Simulation summary

crystal  symmetry  case  functional  remark  result  experimental value
InSc3N4  Cmmm, no. 65  -  DFT-HSE06  -  theoretical smallest direct gap 1.867 eV  -
GaAl2BN4  I-4  at 9 GPa  TM  -  volume 9 Å³/atom  -
TiMoCN  P4mm  on the lattice of TiNbCN  DFT-HSE06  -  theoretical band gap 0.0 eV  -
NbAlPb2O6  P4/mmm, no. 123  -  optB88-vdW  doubtful: it includes the strain energy of another functional's geometry  energy of formation -2.4 eV/atom  -
Ba4SeTe3  Cmmm, no. 65  ε_biax = -1.6% in the (001) plane  DFT-r2SCAN  -  theoretical band gap 2.0 eV  -
fcc Cu  -  -  vdW-DF-cx  -  theoretical band gap 0.0 eV  band gap = 0 eV (a metal, no gap)
Al2PtNi  I-4m2, no. 119  in the unit cell of NiCuAl2  DFT-PBEsol  -  density of states within about 0.2 eV of the Fermi level 0.244 states/eV per atom; mean Fermi velocity 7.702 10⁵ m/s; largest spin moment on one atom 0.000 μB  -
HfTiN2O  I4mm  +0.8% biaxial strain in the (110) plane  DFT-PBEsol  -  volume 16 Å³/atom  -
HfAuAgLi2S4  I222, no. 23  -  DFT-PBEsol  -  volume 21 Å³/atom  -
AgCuMo8  P-1, no. 2  -  DFT-HSE06  -  energy of formation 0.4 eV/atom  -
Si7C  Pmm2  +2.4% uniaxial strain along [010], other dimensions held  Tersoff (force field)  -  energy relative to the unstrained cell 6.357 meV/atom; uniaxial stress, positive in tension 4.932 GPa  -
Au2HfMg  Fm-3m, no. 225  in the unit cell of MgHfPd2  WC  -  density of states within about 0.2 eV of the Fermi level 0.462 states/eV per atom; mean Fermi velocity 6.774 10⁵ m/s  -
Cu2PbO3  Cmmm, no. 65  -  HSE12  -  theoretical band gap 0.0 eV  -
AlB2-type TaB2  -  -  RPA@r2SCAN  -  energy of formation -0.7 eV/atom  formation enthalpy = -50 kcal/mol (298 K)
In2At3  I41/amd, no. 141  -  DFT (LDA)  -  energy of formation -0.4 eV/atom  -
Ta2ZrSiC2  P63mc, no. 186  -  SCAN  doubtful: it includes the strain energy of another functional's geometry  energy of formation -0.7 eV/atom  -
wurtzite MgTe  P63mc  at 2 GPa  DFT-r2SCAN  -  volume 32 Å³/atom  MgTe (P63mc) at ambient pressure: volume = 33.00 Å³/atom (diffraction)
CuK4CsO2Se  P4/mmm, no. 123  uniaxial [001] strain of -1.5%  mBEEF  -  energy relative to the unstrained cell 1.311 meV/atom; uniaxial stress, positive in tension -0.760 GPa  -
sphalerite ZnTe  -  uniaxial [111] strain of -1.6%  DFT-r2SCAN  without LO-TO splitting  top optical phonon 181 cm-1  unstrained ZnTe (zinc blende, F-43m): highest zone-centre phonon = 177 cm⁻¹ (single crystal, 300 K, off-resonance Raman)
Zn3MgGe4As8  P1, no. 1  -  optB88-vdW  doubtful: it includes the strain energy of another functional's geometry  energy of formation -0.2 eV/atom  -
Ti2V3Pd  R-3m  -  DFT-PBEsol  -  energy of formation -0.2 eV/atom  -
delafossite CuYO2  R-3m, no. 166  uniaxial [11-20] strain of +2%  DFT-r2SCAN  -  energy relative to the unstrained cell 2.828 meV/atom; uniaxial stress, positive in tension 2.943 GPa  -
NaK3Te2  P-4m2, no. 115  -  MGGAC  -  theoretical smallest direct gap 3.239 eV  -
Ni2RhCa2  Immm, no. 71  -  DFT-HSE06  -  theoretical band gap 0.0 eV  -